Computed values

ZrTiO4 (Pmma) by DFT-LDA → computed minimum direct band gap 2.096 eV [expt.: ZrTiO4 (alloy, Pbcn): band gap = 3.65 eV (diffuse reflectance at room temperature)]
Ga4AlAs5 (Cm) by DFT (PBE) → min. optical phonon freq. at Γ (imag. as negative) 67.94 1/cm
monoclinic Mn3As2 (C2/m, monoclinic) by DFT (PBEsol) → lattice parameter a 12.34 Å, lattice parameter b 3.473 Å, c-axis lattice parameter 8.215 Å, density ρ 7.857 g/cc, mean nearest-neighbour distance 2.412 Å, conventional unit cell angle β 130.9 ° [expt.: a = 13.167, b = 3.681, c = 8.988 Å (monoclinic, room-temperature stable, 250 K, neutron powder diffraction, on the paper's own axes)]
tetragonal BiOBr (P4/nmm), sheet, 1 layer by r2SCAN meta-GGA → E_vac − E_VBM 7.57 eV [expt.: BiOBr (P4/nmm): ionisation energy = 5.94 eV (as-prepared powder, UPS)]
W14TaMo (I-42m) by PBE+SOC (remark: doubtful: it includes the strain energy of another functional's geometry) → mixing energy relative to W7Mo and W7Ta in the P-4m2 structure -6.438 meV per atom
trigonal ZrSn2SSe5 (P3m1, trigonal), Al_Sn (site 2 of 2), 1/8 substitution by DFT-LDA (remark: doubtful: it includes the strain energy of another functional's geometry) → energy of substitution -0.68 eV
Mo3Sn, (0001) film, about 9 Å thick, with Ga for the outermost Sn by DFT (PBEsol) → N(E) within ~0.2 eV of EF 0.729 states/eV per atom
1T-platinum diselenide (P-3m1, trigonal), neutral Se_i, in-plane strain: +1.6% biaxial, plane: (0001), cell size: 27 atoms, μ_Pt at the Pt-rich limit by DFT (PBE) (remark: doubtful: it includes the strain energy of another functional's geometry) → defect formation enthalpy ΔHf 4.15 eV
rhombohedral FeMnSSe (11-20) (R3m, rhombohedral), 5.2 Å slab by DFT (PBEsol) → magnetization M 1.34 Bohr magnetons per atom
Sc3Al2N5 (Immm) by DFT-LDA → mean atomic volume 9.9 Å³ per atom
SnSi2O6 (C2) by DFT (PBE) → mean atomic volume 14.9 Å³ per atom
Th2Al, film, in (101) orientation,, ca. 11 Å thick, outermost thorium exchanged for lanthanum by optB86b-vdW → computed bandgap 0.00 eV
orthorhombic LaAlRu (Imma, orthorhombic) by DFT (PBE) → Al–neighbour distance averaged over the 6 closest atoms 2.791 Å
orthorhombic ScTaGe4 (110) (F222, orthorhombic), 6.6 Å slab by WC → workfunction 4.46 eV
rocksalt hafnium nitride (Fm-3m, cubic) by DFT (PBE) → N(E) within ~0.4 eV of EF 0.316 states/eV per atom, Hill shear modulus 153.2 GPa, polycrystalline Young's modulus (Hill) 385.2 GPa, elastic tensor component C11 571.2 GPa, elastic tensor component C12 111.4 GPa, elastic tensor component C44 116.0 GPa [expt.: shear modulus = 174 GPa (rock salt), Young's modulus = 498 GPa (rock salt, orientation average from single-crystal elastic constants), C11 = 679 GPa (295 K, neutron scattering), C12 = 119 GPa (295 K, neutron scattering), C44 = 150 GPa (rock salt)]
orthorhombic CuAl4 (Immm, orthorhombic) by EAM (force field) → mean atomic volume 14.3 Å³ per atom